compound  symmetry  case  theory  remark  result  experiment
C<sub>5</sub>H<sub>8</sub>O<sub>3</sub>S<sub>2</sub>  P2<sub>1</sub>/c  -  rVV10  -  electron effective mass 2.29 m0  -
TaSn3Se8  P-3m1  -  HSE  -  density of electronic states g(E) within roughly 0.4 eV on either side of the Fermi level 0.164 states/eV per atom  -
ordered Sn<sub>0.5</sub>Ge<sub>0.5</sub>S  P4/mmm  -  GGA-PBEsol  -  bulk modulus B 66 GPa  -
FeAg2  Pnma  -  EAM (force field)  without LO-TO splitting  highest Γ-point phonon frequency 221 cm-1  -
Ag<sub>2</sub>CdBr<sub>2</sub>I<sub>2</sub>  P1  -  r²SCAN-L  -  average volume per atom 35.0 Å³/atom  -
Cd<sub>6</sub>MnTe<sub>7</sub>  R3m  -  r²SCAN  -  average volume per atom 34.9 Å³/atom  -
Pd<sub>2</sub>Sn<sub>3</sub>  P6<sub>3</sub>/mmc  under biaxial strain of -3% in the (10-10) plane  GGA-PBEsol  -  density of electronic states g(E) within roughly 0.2 eV on either side of the Fermi level 0.316 states/eV per atom; strain energy per atom 15.68 meV per atom; average in-plane stress (tensile positive) -3.783 GPa  -
Nb2MoReSe8  P3m1  -3% biaxial strain in the (0001) plane, other dimensions held  rev-vdW-DF2  -  density of electronic states g(E) within roughly 0.4 eV on either side of the Fermi level 0.573 states/eV per atom  -
As<sub>2</sub>Ir<sub>2</sub>O<sub>7</sub>  Fd-3m  -  GGA-PBEsol  -  average volume per atom 11.0 Å³/atom  -
ScPdSn  P-62m  -2% uniaxial strain along [0001]  GGA-PBEsol  -  average volume per atom 18.8 Å³/atom  -
alpha′-gallium(III) sulfide  Cc  +3.6% biaxial strain in (001), no Poisson relaxation  GGA-PBEsol  -  calculated bandgap 1.60 eV  unstrained Ga2S3 (monoclinic, Cc): band gap 3.05 eV (single crystal, 300 K, thermoreflectance)
Fe<sub>5</sub>Cd  Cmmm  -  BEEF-vdW  -  density of electronic states g(E) within roughly 0.2 eV on either side of the Fermi level 0.694 states/eV per atom; spin polarization P close to the Fermi level -31.08 %; highest spin moment of any atom 2.511 μB  -
NbO<sub>2</sub> (niobium dioxide)  Fm-3m  -  MACE-MPA-0 (machine-learned potential)  -  Hill shear modulus 61.56 GPa; Young's modulus (Voigt–Reuss–Hill average) 171.9 GPa; energy relative to the I41/a phase 196.8 meV per atom; VRH Poisson's ratio 0.396; polycrystalline P-wave velocity 7.467 km s⁻¹; shear sound speed (polycrystalline) 3.095 km s⁻¹  NbO2 (tetragonal, I41/a): shear modulus 97.19 GPa (296 K, Hill average from single-crystal constants, ultrasonic pulse), Poisson's ratio 0.318 (298 K, Hill average from single-crystal constants, ultrasonic pulse), longitudinal speed of sound 7.877 km/s (298 K, Hill average from single-crystal constants, ultrasonic pulse), transverse speed of sound 4.069 km/s (298 K, Hill average from single-crystal constants, ultrasonic pulse)
C<sub>14</sub>H<sub>12</sub>N<sub>2</sub>Se<sub>4</sub>  P-1  at 2 GPa  TASK  -  calculated E<sub>g</sub> (direct) 0.761 eV  -
Gd<sub>2</sub>C (digadolinium carbide)  R-3m  -3% axial strain in the [0001] direction  HSE  -  calculated bandgap 0.00 eV  -
9R perovskite barium metasilicate  -  under biaxial strain of +1.5% in the (0001) plane  TM  -  hole eff. mass (directional harmonic avg.) 1.817 m0  -